Q: What does DFT-PBEsol give for ilmenite-type manganese metagermanate (space group R-3, #148) (pressure: 10 GPa)?
A: The largest spin moment on one atom is 4.346 μB.
Measurements on MnGeO3 (R-3) at ambient pressure find an ordered moment of 4.6 μB (for Mn, 4.2 K, time-of-flight neutron powder diffraction).

Task: estimate the DFT-PBE result for monoclinic nickel diphosphide (space group C2/c, #15).
Answer: energy of formation -0.4 eV per atom
Measurements on NiP2 (C2/c) find a formation enthalpy of -40 kcal/mol (298 K).